Computed values

YSc2InN4 (R3m) by PBEsol -> ΔH$_{f}$ -1.44 eV per atom
CdCrTe$_{2}$ (R3m) by LDA -> ΔH$_{f}$ 0.14 eV per atom
ordered WS$_{1.25}$Se$_{0.75}$ (Pm), Pm-type order, 55% pairs of dissimilar atoms by SCAN (remark: doubtful: it includes the strain energy of another functional's geometry) -> ΔH$_{f}$ -0.72 eV per atom
AuCoSn$_{2}$ (R3) by PBE -> ΔH$_{f}$ -0.08 eV per atom
AgHgO (P4/mmm) by SevenNet-0 (machine-learned potential) -> ΔH$_{f}$ 0.02 eV per atom
ordered Hf$_{0.8}$Zr$_{0.2}$O$_{2}$ (C2/m) by PBEsol -> ΔH$_{f}$ -3.60 eV per atom
Cu2ZnSnS4 (I-42m) by LDA -> ΔH$_{f}$ -0.52 eV per atom; vs experiment: Cu2ZnSnS4 (I-4): formation enthalpy -467.6 kJ/mol
Hf1 Nb1 O4 (P-4m2) by r2SCAN (remark: doubtful: it includes the strain energy of another functional's geometry) -> ΔH$_{f}$ -3.16 eV per atom
AgScSe$_{2}$ (P4/mmm) by PW91 -> ΔH$_{f}$ -0.96 eV per atom
ordered SnS$_{0.25}$Se$_{0.75}$ (Pm) by LDA (remark: doubtful: it includes the strain energy of another functional's geometry) -> ΔH$_{f}$ -0.44 eV per atom
ordered Hf$_{0.125}$Ti$_{0.875}$Si$_{0.875}$Ge$_{0.125}$ (Pm) by PBE (remark: doubtful: it includes the strain energy of another functional's geometry) -> ΔH$_{f}$ -0.75 eV per atom
CaHg$_{2}$SnO$_{5}$ (P3m1) by MS2 (remark: doubtful: it includes the strain energy of another functional's geometry) -> ΔH$_{f}$ -1.12 eV per atom